Simulation summary

compound & symmetry & case & theory & result & experiment \\
\hline
Ta$_{2}$MoTe$_{6}$ & P$\bar{6}$m2 & - & rev-vdW-DF2 & atomic volume 27.2 Å³/atom & - \\
NaNbS$_{2}$ & P$\bar{6}$m2 & (0001) biaxial strain, ε = -3% & DFT (PBEsol) & atomic volume 16.8 Å³/atom & unstrained NaNbS2 (P63/mmc): volume 17.81 Å³/atom (diffraction) \\
U3RuRh2Sn3 & P-6 & - & MACE-MPA-0 (machine-learned potential) & atomic volume 20.9 Å³/atom & - \\
Cd$_{2}$Zn$_{3}$S$_{2}$Te$_{3}$ & R3m & (0001) biaxial strain, ε = +2% & DFT (PBEsol) & theoretical band gap 0.19 eV & - \\